We ran r²SCAN on AlSi$_{3}$N$_{5}$ (Cmc2$_{1}$) and found that its ΔH$_{f}$ is -1.23 eV per atom.

When HfTi$_{7}$MnB$_{18}$ (R3m) (double counting: fixed, bands: r2scan, kelvin: 600) is calculated with r²SCAN+DMFT at 600 K with a fixed double counting, the minimum of the magnetic-ion character at the VBM and at the CBM (DMFT, 0 if gapless or if the gap is set by a wide band) is 0.00 %.

We ran r²SCAN+rVV10 on TiWO$_{5}$ (P4$_{2}$/mnm) and found that its ρ$_{calc}$ is 6.53 g/cm³, its energy above the lowest-energy combination of other phases is 104 meV atom⁻¹ and its E$_{coh}$ per atom is 6.61 eV per atom.

When CrVO$_{3}$ (R$\bar{3}$) is calculated with r²SCAN+U, the ρ$_{calc}$ is 5.05 g/cm³ and the energy above the lowest-energy combination of other phases is 0 meV atom⁻¹.

When α-Fe$_{2}$O(PO$_{4}$) is calculated with r²SCAN+U, the theoretical E$_{g}$ is 1.41 eV.

When ZrO2 (P21/m) is calculated with r²SCAN+rVV10, the ρ$_{calc}$ is 5.83 g/cm³ and the E$_{coh}$ per atom is 7.67 eV per atom. In the lab, ZrO2 (monoclinic, P21/c) shows a cohesive energy of 7.63 eV per atom (atomization enthalpy at 298 K, thermochemical cycle). In the lab, ZrO2 (phase not stated) shows a density of 6.1 g/cm³ (structural zirconia ceramic).

We ran r²SCAN on BaMn$_{4}$N$_{3}$ (P4/mmm) and found that its average volume per atom is 13.3 A^3/atom.

We ran GGA-PBEsol on Sr$_{3}$NiPd$_{8}$ (R3m) (remark: the magnetic order is undecided) and found that its max. atomic moment is 0.59 Bohr magnetons, its magnetisation μ$_{0M}$ is 0.00 T, its absolute DOS spin polarization at E$_{F}$ is 0.00 % and its E(lowest non-FM order) − E(FM) is -3 meV per magnetic atom.

We ran r²SCAN+rVV10 on CaHg$_{3}$As$_{6}$O$_{18}$Br$_{2}$ (P1) and found that its ΔH$_{f}$ is -1.36 eV per atom.

We ran r²SCAN+rVV10 on HfNi$_{4}$As$_{4}$ (Pm) and found that its theoretical E$_{g}$ is 0.00 eV.

We ran r²SCAN on Mn3Co (P42/mnm) and found that its average volume per atom is 13.0 A^3/atom.

When BNO$_{4}$ (Cc) is calculated with r²SCAN+rVV10, the ρ$_{calc}$ is 2.12 g/cm³, the energy above the lowest-energy combination of other phases is 35 meV atom⁻¹ and the E$_{coh}$ per atom is 4.91 eV per atom.

We ran HSE on Ag$_{3}$In(PO$_{4}$)$_{2}$ (C2/m) and found that its theoretical direct band gap is 3.29 eV.

We ran the learned potential PET-MAD, at its own relaxed structure and not DFT's on CaYF5 (Pnma) and found that its volume after relaxation with a machine learning potential is 13.13 A^3/atom, its MLIP formation energy (MLIP-relaxed structures) is -4.329 eV per atom and its ML-potential decomposition energy (negative if stable, all structures relaxed with the same potential) is 71 meV atom⁻¹.

When LaVS4 (P21/m) is calculated with r²SCAN+rVV10, the ρ$_{calc}$ is 4.33 g/cm³, the energy above the lowest-energy combination of other phases is 158 meV atom⁻¹ and the E$_{coh}$ per atom is 5.04 eV per atom.

We ran r²SCAN on Zr$_{2}$B$_{2}$N (R$\bar{3}$m) and found that its ΔH$_{f}$ is -1.37 eV per atom.

We ran r²SCAN on Hf$_{2}$GaSb$_{3}$ (P$\bar{4}$m2) and found that its ΔH$_{f}$ is -0.51 eV per atom.

When Tl$_{2}$O (dithallium oxide) (P$\bar{3}$m1) is calculated with r²SCAN+rVV10, the average volume per atom is 22.8 A^3/atom. Measurements on Tl2O (R-3m) find a volume of 22.51 Å³/atom (diffraction).

We ran r²SCAN+rVV10 on TeSeO (P2$_{1}$) and found that its ρ$_{calc}$ is 5.55 g/cm³ and its energy above the lowest-energy combination of other phases is 23 meV atom⁻¹.

When Cu2Be2O5 (P-3m1) is calculated with r²SCAN, the average volume per atom is 8.5 A^3/atom.

When Ba$_{2}$Sr$_{2}$MnFeTaWO$_{12}$ (R3) is calculated with r²SCAN (remark: not an altermagnet), the current spin polarization along the optimal direction is 0.00 %, the maximum altermagnetic splitting ΔE$_{max}$ is 0.00 eV and the average AM spin splitting is 0.000 eV.

When Be$_{23}$Si$_{5}$N$_{22}$ (Pm) is calculated with HSE, the theoretical direct band gap is 4.09 eV.

When MnNbMo6S16 (P-6m2) is calculated with r²SCAN, the ρ$_{calc}$ is 4.56 g/cm³, the energy above the lowest-energy combination of other phases is 74 meV atom⁻¹, the E$_{coh}$ per atom is 4.69 eV per atom and the density of states at the Fermi energy is 0.33 per eV per atom.

We ran r²SCAN on AlB$_{8}$ (P$\bar{3}$m1) and found that its net magnetic moment μ is 0.00 μ_B/atom.